Computed values

Task: estimate the r2SCAN result for Ti3B4N in R-3m.
Answer: bulk modulus K 266 GPa

Task: estimate the r²SCAN+rVV10 result for rhombohedral K<sub>3</sub>TaSeS<sub>3</sub> in R3c.
Answer: bulk modulus K 19 GPa

Q: What does r2SCAN give for cubic Hf<sub>3</sub>SiO<sub>8</sub> in P-43m?
A: The bulk modulus K is 253 GPa.

Task: estimate the r2SCAN result for monoclinic ReAl<sub>2</sub>Sn in P2<sub>1</sub>/c.
Answer: bulk modulus K 121 GPa

Q: What does r2SCAN give for Nb2B in I4/m?
A: The bulk modulus K is 224 GPa.

Q: What does r2SCAN give for monoclinic Na<sub>3</sub>YBr<sub>6</sub> in P2<sub>1</sub>/c?
A: The bulk modulus K is 19 GPa.

Q: What does r2SCAN give for monoclinic ordered Mg<sub>0.5</sub>Zn<sub>0.5</sub>Sb<sub>2</sub> in Pc?
A: The bulk modulus K is 39 GPa.

Q: What does r2SCAN give for rhombohedral RbPbF<sub>3</sub> in R3c?
A: The bulk modulus K is 30 GPa.

Q: What does r²SCAN+rVV10 give for rhombohedral Ru<sub>4</sub>GaGe<sub>3</sub> in R3?
A: The bulk modulus K is 205 GPa.

Task: estimate the r2SCAN result for monoclinic BaPTe<sub>3</sub> in P2<sub>1</sub>/c.
Answer: bulk modulus K 23 GPa

Task: estimate the r2SCAN result for colquiriite-type LiSrAlF<sub>6</sub>.
Answer: bulk modulus K 66 GPa

Task: estimate the r2SCAN result for monoclinic Cs<sub>5</sub>ScWO<sub>4</sub>(BO<sub>3</sub>)<sub>2</sub> in P2<sub>1</sub>.
Answer: bulk modulus K 24 GPa

Task: estimate the r²SCAN+rVV10 result for hexagonal CaBeSi in P6<sub>3</sub>/mmc.
Answer: bulk modulus K 67 GPa

Q: What does r²SCAN+rVV10 give for tetragonal Cd<sub>2</sub>AsI in P-4m2?
A: The bulk modulus K is 37 GPa.

Q: What does r2SCAN give for Mn2FeCo2 in I4/mmm?
A: The bulk modulus K is 153 GPa.

Task: estimate the r²SCAN+rVV10 result for trigonal C<sub>29</sub>H<sub>4</sub> in P-3m1.
Answer: bulk modulus K 149 GPa

Q: What does r2SCAN give for hexagonal Nb<sub>3</sub>C<sub>2</sub>N in P6<sub>3</sub>/mmc?
A: The bulk modulus K is 310 GPa.

Q: What does r2SCAN give for tetragonal Fe<sub>8</sub>Co<sub>3</sub>Au in P4/mmm?
A: The bulk modulus K is 182 GPa.

Task: estimate the PBEsol result for tetragonal Pd<sub>3</sub>BeZn<sub>2</sub> in P4/mmm.
Answer: bulk modulus K 175 GPa

Task: estimate the r²SCAN+U result for orthorhombic HoCuO<sub>3</sub> in Pbcm.
Answer: bulk modulus K 151 GPa

Q: What does r2SCAN give for rhombohedral Li<sub>6</sub>Mg<sub>2</sub>SnSe<sub>6</sub> in R-3?
A: The bulk modulus K is 45 GPa.

Task: estimate the PBEsol result for delafossite CuRhO<sub>2</sub>.
Answer: bulk modulus K 186 GPa

Q: What does r2SCAN give for rhombohedral Na<sub>2</sub>TaWO<sub>6</sub> in R32?
A: The bulk modulus K is 150 GPa.

Task: estimate the r2SCAN result for monoclinic CaThTa<sub>2</sub>O<sub>8</sub> in C2.
Answer: bulk modulus K 142 GPa

Task: estimate the r2SCAN result for monoclinic Zr<sub>6</sub>C<sub>5</sub>N in C2/m.
Answer: bulk modulus K 237 GPa

Task: estimate the PBEsol result for rhombohedral MgTa<sub>7</sub>O<sub>12</sub> in R3.
Answer: bulk modulus K 153 GPa

Task: estimate the PBEsol result for orthorhombic CsTl<sub>2</sub>CuTiTe<sub>4</sub> in P2<sub>1</sub>2<sub>1</sub>2<sub>1</sub>.
Answer: bulk modulus K 18 GPa

Q: What does r2SCAN give for Sc2Ir4ZnAl in P4/mmm?
A: The bulk modulus K is 205 GPa.

Q: What does r2SCAN give for hexagonal GaP in P6<sub>3</sub>mc?
A: The bulk modulus K is 88 GPa.
When GaP (zincblende, F-43m) is measured, the bulk modulus is 87.4 GPa (EXAFS).

Q: What does r²SCAN+rVV10 give for SnSe in P63/mmc?
A: The bulk modulus K is 50 GPa.
In experiments on SnSe (GeS-type orthorhombic (Phase I), Pnma), the bulk modulus is 39.8 GPa (powder, 300 K, EOS fit to synchrotron XRD P-V data).

Task: estimate the r²SCAN+U result for orthorhombic LuMnO<sub>3</sub>.
Answer: bulk modulus K 182 GPa

Task: estimate the r2SCAN result for Nb8Mo6O7 in P4/mmm.
Answer: bulk modulus K 252 GPa